Simulation summary

As measured, undoped SrS (Fm-3m) has a band gap of 4.1 eV. DFT-PBE gives Sc substituting for Sr in rock-salt strontium sulfide (space group Fm$\bar{3}$m) (substituted fraction x = 1/16) (remark: doubtful: the moment doesn't fit the electron count, so bands are partly filled on this k-mesh) a theoretical widest gap near the Fermi level of 2.319 eV and a theoretical gap between filled and empty levels of 0.000 eV.
DFT-PBE gives Ta substituting for Zr in zirconium platinum silicide ZrPt$_3$Si$_4$ (space group Pm) (-3% biaxial strain in the (001) plane (indexed on the ordered cell), 1 in 4) a density of states within about 0.4 eV of the Fermi level of 0.440 states/eV per atom.